## Hf2NbTiO8 (P-42m, #111)
PBE results
maximum local spin moment: 0.718 μB

## RbPdFeF5 (Imma, #74)
PBE+U results
maximum local spin moment: 3.790 μB

## FeOF (Pmn21, #31), biaxially strained by -3.6% in the (001) plane, cell otherwise fixed
PBEsol+U results
maximum local spin moment: 4.200 μB
experiment: unstrained FeOF (tetragonal, P42/mnm): ordered moment = 4.8 μB (for Fe, neutron diffraction)

## Mn3FeSn2O8 (C2/m, #12)
PBE+U results
maximum local spin moment: 4.600 μB

## Ni2SeO (P4/mmm, #123), under an applied pressure of 7.5 GPa
PBEsol results
remark: doubtful
maximum local spin moment: 0.000 μB

## HFeSe2 (Pnnm), +2% biaxial strain in the (001) plane, other dimensions held
PBE results
maximum local spin moment: 1.000 μB
strain energy E_s: 7.372 meV atom⁻¹
avg. in-plane stress (+ = tension): 3.559 GPa

## BaMnSb2 (I4/mmm, #139)
r2SCAN+rVV10 results
maximum local spin moment: 4.170 μB
experiment: ordered moment = 3.95 μB (for Mn, at 4 K, by neutron diffraction, on a single crystal)

## HfTi2VO8 (Pmmm, #47), strained +5.4% in shear between [010] and [001]
PBE+U results
maximum local spin moment: 1.063 μB

## ZnFe2O4 (I41/amd, #141), keeping the CdFe2O4 lattice
PBE0 results
maximum local spin moment: 4.227 μB
experiment: unstrained ZnFe2O4 (Fd-3m): ordered moment = 3 μB (single crystal, for Fe, 6 K, single-crystal neutron diffraction)

## Bi2FeAlO6 (P4/mmm, #123), under an applied pressure of 4.5 GPa
PBEsol results
remark: doubtful
maximum local spin moment: 1.841 μB

## ferberite (FeWO4) (P2/c), spins alternating (001) planes
PBE results
maximum local spin moment: 3.522 μB
experiment: FeWO4 (P2/c): ordered moment = 4.75 μB (for Fe, 30 K, neutron powder diffraction)

## manganotapiolite (MnTa2O6), keeping the MgTa2O6 lattice
PBEsol results
maximum local spin moment: 3.913 μB

## Sr2TiMnO6 (Fm-3m)
PBE results
maximum local spin moment: 2.289 μB

## RuFeAl2 (P4/mmm, #123), under an applied pressure of 2 GPa
optB86b-vdW results
remark: doubtful
maximum local spin moment: 0.788 μB

## Li6NiCl8 (Fm-3m, #225)
PBE results
maximum local spin moment: 1.471 μB

## MgNiO2 (R-3m, #166)
LDA results
maximum local spin moment: 1.514 μB

## VNi2AlO6 (R3, #146)
r²SCAN results
maximum local spin moment: 1.590 μB

## Rb4Co2O5 (C2/c)
r²SCAN results
maximum local spin moment: 2.810 μB

## Sr2GeMnO6 (P-3m1), on the lattice of Sr2PbMnO6
PBE results
maximum local spin moment: 2.960 μB

## FePb2TaO6 (C2/m, #12)
PBE results
maximum local spin moment: 4.192 μB
experiment: FePb2TaO6 (alloy, R3m): ordered moment = 3.08 μB (for Fe, 10 K, neutron powder diffraction)

## TiVO4 (Cm)
LDA results
maximum local spin moment: 0.954 μB

## GeCrTe3 (R-3, #148)
PBE+D3(BJ) results
maximum local spin moment: 2.804 μB
experiment: ordered moment = 3 μB (layered van der Waals crystal, ferromagnetic, single crystal, for Cr, 10 K, magnetization)

## K2Li4Mn2O5 (P21/c, #14)
r²SCAN results
maximum local spin moment: 4.270 μB

## IrCoPt2O6 (Cmmm, #65)
r²SCAN results
maximum local spin moment: 2.710 μB